With HISS, we obtain for monoclinic Ca2Mg3Pd2 [C2/m] an average DOS within approximately ±0.2 eV of the Fermi level of 0.391 states/eV per atom.

With vdW-DF-cx, we obtain for Ba2SrZn3O6 [C2] a computed bandgap energy of 2.45 eV.

With r²SCAN, we obtain for tetragonal Zr2InSn [P4/mmm] a phonon-limited basal-plane resistivity at room temperature of 14.65 μΩ-cm, a phonon-induced electrical resistivity in the c direction at room temperature of 44.34 μΩ-cm, an electron-phonon coupling parameter of 0.442 and a conduction-electron mean free path at room temperature of 7.753 nm.

With optB88-vdW, we obtain for tetragonal Nb2S [P4/nmm] an average DOS within approximately ±0.2 eV of the Fermi level of 0.678 states/eV per atom.

Calculations on rhombohedral Pd3Si2 [R-3m] (+1.2% isotropic strain within the (0001) plane) with r²SCAN yield an average DOS within approximately ±0.2 eV of the Fermi level of 0.455 states/eV per atom and a direction-averaged in-plane stress σ_ip (positive for tension) of 2.377 GPa.

Calculations on cubic Ca4Cu [Pm-3m] with r²SCAN yield a bulk resistivity at room temperature of 13.6 μΩ-cm.

With PBEsol, we obtain for cubic SrCaAgBi [F-43m] a polycrystalline P-wave velocity of 3.256 km s⁻¹, a polycrystalline shear wave velocity of 1.852 km s⁻¹ and a θ_D^el of 199.6 K.

With r²SCAN, we obtain for orthorhombic IrW3O8 [Immm] an average DOS within approximately ±0.4 eV of the Fermi level of 0.451 states/eV per atom.

Calculations on hexagonal RbKNaP [P63mc] with HSE06 yield a volumetric mass density of 2.284 g/cm³, an average nearest-neighbor distance of 3.255 Å, a lattice parameter along the a axis of 5.249 Å, a lattice parameter c of 10.88 Å and an average distance from the P site to its 3 nearest neighbors of 3.031 Å.

Calculations on tetragonal RbKAgNbO4 [I-4] with HSE06 yield a highest Γ-point phonon frequency of the simulation cell of 833.0 1/cm.

Calculations on orthorhombic CuGaSeTe [I212121] (ε_biax = +2.4% in the (100) plane, all other strains zero) with PBEsol yield a computed bandgap energy of 0.00 eV. In the lab, CuGaSeTe (I-42d) shows a band gap of 1.5 eV (film, optical transmittance and reflectance).

Calculations on triclinic Cd5STe2Se2 [P1] with SCAN (remark: doubtful: it includes the strain energy of another functional's geometry) yield a formation enthalpy of -0.62 eV atom⁻¹.

With r²SCAN, we obtain for monoclinic germanium(IV) oxide [C2/c] a direction-averaged optical dielectric constant of 2.969 and a directionally averaged long-wavelength refractive index of 1.723. As measured, GeO2 (P42/mnm) has an electronic permittivity of 4.1 (in the basal plane). As measured, GeO2 (quartz, P3121) has a refractive index of 1.735.

Calculations on cubic boron nitride [F-43m] with HSE06 yield a V/N of 5.8 Å³/atom. As measured, it has a volume of 5.91 Å³/atom (diffraction).

Calculations on tetragonal Co3CuAl2 [P4mm] (+1.5% isotropic strain within the (001) plane) with HSE06 yield an average DOS within approximately ±0.2 eV of the Fermi level of 0.283 states/eV per atom, a spin polarization near E_F of -21.57 %, a highest spin magnetic moment among all atomic sites of 1.867 μ_B, an E_strain of 0.330 meV per atom and a direction-averaged in-plane stress σ_ip (positive for tension) of 0.978 GPa.

Calculations on purple plague (AuAl2) [Fm-3m] (+1.2% biaxial strain in the (001) plane) with SevenNet-l3i5 (machine-learned potential) yield an E_strain of 1.323 meV per atom and a direction-averaged in-plane stress σ_ip (positive for tension) of 0.958 GPa.

Calculations on trigonal BaCaAu2Ag2 [P-3m1] (at 4 gigapascals) with HSE06 yield a V/N of 24.5 Å³/atom.

With PET-OMat-S (machine-learned potential), we obtain for monoclinic Ru2Ti2CN [Pm] a V/N of 11.8 Å³/atom.

With PBE0, we obtain for monoclinic InGaAl2N4 [C2/m] (at 12 gigapascals) a computed bandgap energy of 4.59 eV.

With PBEsol, we obtain for PbGe4SiN8 [R3m] a lowest zone-center optical phonon frequency (negative if imaginary) of 81.75 1/cm.

Calculations on orthorhombic MgCd4SSe4 [Imm2] with PET-OMat-S (machine-learned potential) (remark: without LO-TO splitting) yield a highest phonon wavenumber at q = 0 (without LO–TO splitting) of 305 1/cm.

With MACE-MPA-0 (machine-learned potential), we obtain for cubic TiAgCo4 [F-43m] (remark: without LO-TO splitting) a highest phonon wavenumber at q = 0 (without LO–TO splitting) of 298 1/cm.

With PET-OMAD-S (machine-learned potential), we obtain for monoclinic Mg4VSbAs6 [Cm] a Hill-averaged shear modulus G_H of 10.78 GPa, an E_VRH of 30.10 GPa, a Poisson's ratio (Hill) of 0.396, a polycrystalline P-wave velocity of 4.051 km s⁻¹, a polycrystalline shear wave velocity of 1.679 km s⁻¹ and a θ_D^el of 190.8 K.

Calculations on MnRuZn4 [P4/mmm] with PBEsol yield an elastic constant C13 of 120.0 GPa, an elastic constant C33 of 138.1 GPa, an elastic constant C44 of 102.5 GPa, a highest spin magnetic moment among all atomic sites of 2.656 μ_B, a Poisson's ratio (Hill) of 0.327 and a polycrystalline P-wave velocity of 4.758 km s⁻¹.

Calculations on rhombohedral SrCaBiI [R3m] with HSE06 yield a V/N of 38.9 Å³/atom.

With DD-RSH-CAM, we obtain for rhombohedral MgHgZn2S4 [R3m] (-2.4% isotropic strain within the (0001) plane) a computed E_g (direct) of 2.419 eV.

Calculations on CaLaIr2Sn2 [P4mm] with PET-MAD-S 1.6 (machine-learned potential) yield a V/N of 24.0 Å³/atom.

Calculations on tetragonal Ta5NbN6 [I4/mmm] with PBEsol yield an average DOS within approximately ±0.4 eV of the Fermi level of 0.663 states/eV per atom, a Hill-averaged shear modulus G_H of 75.98 GPa, an E_VRH of 209.7 GPa, a highest Γ-point phonon frequency of the simulation cell of 669.1 1/cm, a Poisson's ratio (Hill) of 0.380 and a polycrystalline P-wave velocity of 5.719 km s⁻¹.

With r2SCAN+rVV10, we obtain for monoclinic Ni2GeO6 [C2/m] a lattice parameter along the a axis of 11.89 Å, a lattice parameter b of 2.807 Å, a lattice parameter c of 5.519 Å, a volumetric mass density of 5.259 g/cm³, an average nearest-neighbor distance of 1.863 Å and a lattice angle β of the conventional cell of 101.4 deg.

Calculations on tetragonal CaMg2NSb [P4/mmm] with PET-OMat-S+D3(BJ) (machine-learned potential) yield a V/N of 18.1 Å³/atom.

Calculations on SnSi3 [Pmmn] with PET-OMAD-S (machine-learned potential) (remark: without LO-TO splitting) yield a highest phonon wavenumber at q = 0 (without LO–TO splitting) of 481 1/cm.

With r2SCAN+D3(BJ), we obtain for rhombohedral Zr3S2Se4 [R3] (at 0.5 gigapascals) a computed E_g (direct) of 1.363 eV.